Simulation summary

Within HSE06 hybrid DFT, Pb2FeTaO6 (lead ferrotantalate) [I4/m, No. 87] (remark: not the ground state) is found to have an average volume per atom of 13 Å3/atom. manganese germanide (Mn2Ge) [P-62m, No. 189] was studied in r2SCAN meta-GGA, where its average volume per atom equals 14 Å3/atom. Bi4Y3InO12 [P1] was studied in MACE-MPA-0 (machine-learned potential), where its average volume per atom equals 16 Å3/atom. Experimentally, K2CdO2 (Pbcn) has a volume of 19.20 Å³/atom (diffraction). potassium cadmium oxide (K2CdO2) [Pbcn, No. 60] was studied in r2SCAN meta-GGA, where its average volume per atom equals 19 Å3/atom. Within PET-OMat-S (machine-learned potential), cobalt aluminum germanide (CoAl6Ge2) [P-62m, No. 189] is found to have an average volume per atom of 16 Å3/atom. the Ru-Rh-Pt compound RuRh2Pt [I4/mmm, No. 139] was studied in PET-OMat-S (machine-learned potential), where its average volume per atom equals 14 Å3/atom. Within GGA-PBEsol, ordered Ti5Si0.5Ge0.5 [C2/m, No. 12] is found to have an average volume per atom of 16 Å3/atom. Within GGA-PBEsol, InAlAsSb [Pmn21] is found to have an average volume per atom of 28 Å3/atom.